Simulation summary

According to DFT-PBE, NiMoAl10 in P312 has an atomic volume of 15.3 Å³ per atom.

At the rigid-ion Morse (force field) level, MgCo2O3 in P3m1 shows an atomic volume of 12.0 Å³ per atom.

According to rigid-ion Morse (force field), hexagonal Gd2O3 in P-3m1 has an atomic volume of 14.9 Å³ per atom. Measurements on Gd2O3 (Ia-3) find a volume of 15.70 Å³/atom (diffraction).

According to GFN1-xTB (tight binding), SnSi2 in I4/mmm (-1.5% biaxial strain parallel to (110)) has an atomic volume of 16.5 Å³ per atom.

According to PET-OMat-S (machine-learned potential), AlV in P4/mmm has an atomic volume of 14.3 Å³ per atom.

At the PET-MAD-S 1.6 (machine-learned potential) level, D022 TaAl3 shows an atomic volume of 15.6 Å³ per atom. In experiments on it, the volume is 15.75 Å³/atom (293 K, diffraction).

At the CHGNet 0.3.0 (machine-learned potential) level, MnVAsP in P3m1 (at p = 6 GPa) shows an atomic volume of 13.0 Å³ per atom.

At the DFT-r2SCAN level, AgMgAuSn in F-43m (at p = 3 GPa) shows an atomic volume of 18.6 Å³ per atom.

According to PBE+D3(BJ), cubic AlP has an atomic volume of 20.5 Å³ per atom.

According to DFT-r2SCAN, GaAl2As3 in P3m1 has an atomic volume of 22.8 Å³ per atom.

According to PET-MAD-S 1.6 (machine-learned potential), HgTe2I in Pmma has an atomic volume of 34.8 Å³ per atom.

According to revTPSS, PtSi in Pm-3m has an atomic volume of 14.1 Å³ per atom. Experimentally, PtSi (Pnma) has a volume of 14.95 Å³/atom (diffraction).

At the EAM (force field) level, FePt2Ni in Cmmm (+2% biaxial strain parallel to (001)) shows an atomic volume of 12.9 Å³ per atom.

According to PET-OMAD-S (machine-learned potential), TiMoRu2 in P4/mmm (+1% [001] uniaxial strain) has an atomic volume of 14.2 Å³ per atom.

At the DFT-PBEsol level, Ga2NP in P3m1 (-3% biaxial strain parallel to (0001)) shows an atomic volume of 14.8 Å³ per atom.

At the DFT-r2SCAN level, NbRuCuAl in Pmmm (+0.8% biaxial strain parallel to (001)) shows an atomic volume of 14.6 Å³ per atom.

According to DFT (LDA), Ag2CuSn in P-6m2 (at p = 4 GPa) has an atomic volume of 16.5 Å³ per atom.

At the DFT-PBE level, Ga3AlN3As in Amm2 shows an atomic volume of 14.3 Å³ per atom.

According to PBE+D3(BJ), MnBi2Te4 in R-3m (-4.5% [11-20] uniaxial strain) has an atomic volume of 29.9 Å³ per atom. Experimentally, unstrained MnBi2Te4 (R-3m) has a volume of 31.69 Å³/atom (diffraction).

According to DFT-PBEsol, Nb (-1% biaxial strain parallel to (001)) has an atomic volume of 17.3 Å³ per atom. Experimentally, unstrained Nb (Im-3m) has a volume of 18.07 Å³/atom (diffraction).

At the DFT-PBE level, HfZrSi4 in F222 shows an atomic volume of 16.5 Å³ per atom.

According to SevenNet-l3i5 (machine-learned potential), MgRe4O8 in R-3m (remark: doubtful: it relaxed to a cell whose proportions differ from the given one's by over 8%) has an atomic volume of 10.8 Å³ per atom.

According to PET-OMat-S (machine-learned potential), WMoSi4 in P2 (+1% biaxial strain parallel to (100)) has an atomic volume of 13.8 Å³ per atom.

According to AM05, Mo2NbN3 in P-3m1 has an atomic volume of 10.1 Å³ per atom.

According to SevenNet-l3i5 (machine-learned potential), Ba2ZrTiO6 in P4/mmm has an atomic volume of 14.3 Å³ per atom.

At the DFT-PBEsol level, cubic ReO3 (at p = 15 GPa) shows an atomic volume of 12.7 Å³ per atom. In experiments on ReO3 (Pm-3m) at ambient pressure, the volume is 13.02 Å³/atom (diffraction).

At the PET-OMat-S (machine-learned potential) level, RbLiTa2O6 in Fm-3m shows an atomic volume of 12.9 Å³ per atom.

At the DFT-PBE level, Cd2HfSnO6 in R3 shows an atomic volume of 13.0 Å³ per atom.

According to Stillinger-Weber (force field), Cd2ZnSe3 in P3m1 (+1.5% biaxial strain parallel to (11-20)) has an atomic volume of 26.4 Å³ per atom.

According to rev-vdW-DF2, PdSeS in Pca21 (-1% biaxial strain in the (001) plane) has an atomic volume of 20.3 Å³ per atom.

At the DFT-PBE level, Fe5Rh4Ir in P4/m shows an atomic volume of 13.6 Å³ per atom.

According to SevenNet-l3i5+D3(BJ) (machine-learned potential), HfSi5C6 in P3m1 has an atomic volume of 11.1 Å³ per atom.